formula; symmetry; case; measured; method; remark; result
Ag1 Mg1 Pd2; Fm-3m; -; -; PBEsol; without LO-TO splitting; highest phonon wavenumber at q = 0 (without LO–TO splitting) 253 cm⁻¹
Ba5 Se4 Te1; Immm; -; -; PET-OMat-S (machine-learned potential); -; "wavenumber of the lowest-lying optical phonon at the Brillouin zone centre (negative if imaginary) 44.76 cm⁻¹; κ_l,avg (300 K) 3.015 W/m-K; κ_l,avg (300 K, no isotope scattering) 3.045 W/m-K"
F6 Rb1 Sb1; Fm-3m; using the CsSbF6 cell parameters; -; PBEsol+D3(BJ); -; calculated minimum direct band gap 5.517 eV
Ni6 Sn1 W1; P4/mmm; -; -; PBEsol; -; ΔH_f -0.14 eV/atom
As2 La1 Ni1 Pd1; I-4m2; +0.5% (110) biaxial strain; -; r2SCAN; -; wavenumber of the lowest-lying optical phonon at the Brillouin zone centre (negative if imaginary) -33.15 cm⁻¹
Au2 Cl4 Zn1; I-42m; -; -; PBEsol; -; wavenumber of the lowest-lying optical phonon at the Brillouin zone centre (negative if imaginary) -45.28 cm⁻¹
Al1 As1 Ga1 In2 Sb3; Cm; -; -; r2SCAN+SOC; doubtful: it includes the strain energy of another functional's geometry; ΔH_f -0.28 eV/atom
Mg2 O7 Ta2; C2/m; -; -; HSE06; without LO-TO splitting; highest phonon wavenumber at q = 0 (without LO–TO splitting) 965 cm⁻¹
Ag2 Cu1 S4 Sb1; I-42m; -; -; HSE06; doubtful: it includes the strain energy of another functional's geometry; ΔH_f -0.21 eV/atom
Ge2 Ru3 Ta1; P4/mmm; -1.6% uniaxial strain parallel to [001]; -; PBEsol; -; mean transverse normal strain 0.645 %
Al2 Mn3 Ti6 Tl1; Cmmm; -; -; PBEsol; -; K_0 148 GPa
Ge2 Mg3 Sr1; Pn-3m; -; -; OFR2; -; volume 25.7 Å³/atom
LaIn2BiTeS3; Pm; -; -; r2SCAN; -; volume 30.3 Å³/atom
S4 Te2 Zr3; P-3m1; -1% (0001) biaxial strain; -; LDA; -; calculated band gap E_g 0.00 eV
Cl6 Na1 Rb1 Sn2; R3; using the KNaSn2Cl6 cell parameters; -; rSCAN; -; calculated band gap E_g 3.41 eV
Au1 Cr1 S2; R-3m; -2% (10-10) biaxial strain; unstrained Au1 Cr1 S2 (R-3m): a = 3.502, c = 21.531 Å (powder X-ray diffraction); HSE06; -; "lattice parameter a 3.593 angstrom; c-axis lattice parameter 20.86 angstrom; mass density 6.830 g/cm3; mean nearest-neighbour (NN) spacing 2.295 angstrom; minimum first-shell distance around Cr 2.377 angstrom; maximum first-shell bond length around chromium 2.397 angstrom"
Dy4Pt4BiSb3; P-43m; -; -; PET-OMat-S (machine-learned potential); -; "isotropic aggregate V_S 2.096 km s⁻¹; θ_D^el 239.8 K"
Ca2 Ga1 Pt2; Immm; -; -; PET-MAD-S 1.6 (machine-learned potential); -; volume 21.2 Å³/atom
SrCaIr4Ge4; Cmmm; +1% biaxial strain in the (001) plane; -; optB88-vdW; -; "average DOS within approximately ±0.2 eV of the Fermi level 0.281 states/eV per atom; strain energy per atom 2.623 meV per atom; average of the two in-plane principal stresses (tension taken as positive) 2.207 GPa"
Bi1 La1 O2 Te1; I4mm; -; -; MACE-MPA-0+D3(BJ) (machine-learned potential); without LO-TO splitting; highest phonon wavenumber at q = 0 (without LO–TO splitting) 391 cm⁻¹
As1 Bi1 Li2 O6; C2; -; -; PBEsol; doubtful; harmonic average of the effective mass of holes over crystal directions 2.707 m_e
C1 Hf1 N1 Ti1; R3m; using the VTiCN cell parameters; -; PBEsol+DMFT; -; "max. long-lived d moment (PM state) 0.007 μ_B; maximum short-time (τ = 0) d-shell moment 1.485 μ_B; quasi-particle mass in units of the bare band mass 1.057"
Ge2 S1 Se1 Te2; P3m1; -; -; rVV10; -; K_0 35 GPa
Ga2 Mn1 Ti1; P4/mmm; -; -; HSE06; -; maximum local spin moment 4.258 μ_B
orthorhombic NaBF4; -; -; -; PBEsol; without LO-TO splitting; highest phonon wavenumber at q = 0 (without LO–TO splitting) 1085 cm⁻¹
Nb3 W1; Pm-3n; [001], [110] shear strain component = +2.25%; -; r2SCAN; -; "mean nearest-neighbour (NN) spacing 2.679 angstrom; minimum first-shell distance around Nb 2.609 angstrom; maximum first-shell bond length around niobium 3.221 angstrom"
Au1 O3 V1; Cm; -; -; PET-OMAD-S (machine-learned potential); without LO-TO splitting; highest phonon wavenumber at q = 0 (without LO–TO splitting) 993 cm⁻¹
Hg3 S1 Se1 Te2 Zn1; Cm; -; -; Stillinger-Weber (force field); -; "isotropic aggregate V_S 1.561 km s⁻¹; θ_D^el 170.9 K"
Be2 Hg4 Se5 Te1; P3m1; -; -; r2SCAN; -; ΔH_f -0.30 eV/atom
Be2SeTe; I-42d; +2.25% biaxial strain in the (100) plane; -; OFR2; -; volume 20.1 Å³/atom
L12 CrNi3; Pm-3m; -; -; optB88-vdW+SOC; -; magnetic moment per atom 0.55 Bohr magnetons per atom
MgGeN2; R3m; -; MgGeN2 (Pna21): band gap = 4.28 eV (film, optical transmittance); r2SCANh; -; calculated band gap E_g 1.34 eV